Simulation summary

Compound; Space group; Case; Method; Result; experiment
ordered W₀.₅Mo₀.₅Se₂; -; two-dimensional crystal; DFT-PBEsol; computed band gap 1.47 eV; -
orthorhombic Ag₃Au; Cmmm; [010], [100] shear strain component = +1.2%; MACE-MPA-0 (machine-learned potential); "E_strained − E_unstrained 0.325 meV per atom; shear stress 0.486 GPa"; -
m-ZrLi₂O₃; -; under biaxial strain of -3% in the (001) plane; rigid-ion Morse (force field); average volume per atom 9.7 Å³/atom; -
cubic ZnTe; F4̄3m; -; Stillinger-Weber (force field); "polycrystalline longitudinal sound velocity 3.712 km s⁻¹; transverse elastic wave velocity in the polycrystal 1.882 km s⁻¹; θ_D from elastic constants 205.8 K"; longitudinal speed of sound 3.8 km/s (298 K), Debye temperature 225 K (from low-temperature elastic constants, on a single crystal)
trigonal Ga₄Tl₄S₃Se₅; P3m1; under biaxial strain of +1% in the (0001) plane; PBE+D3(BJ); perpendicular strain ε_⊥ along the (0001) normal -0.884 %; -
hexagonal ZnS; P6₃/mmc; -; SevenNet-l3i5 (machine-learned potential); average volume per atom 16.8 Å³/atom; ZnS (16-layer polytype, P63mc): volume 19.78 Å³/atom (diffraction)
GaAl2PAs2; P3m1; +0.75% uniaxial strain along [0001]; HSE06@PBE; computed minimum vertical band gap 2.000 eV; -
Ag5NiSn2; Pmm2; -; PET-OMat-S (machine-learned potential); frequency of the lowest Γ-point optical mode (negative values denote imaginary frequencies) 12.81 1/cm; -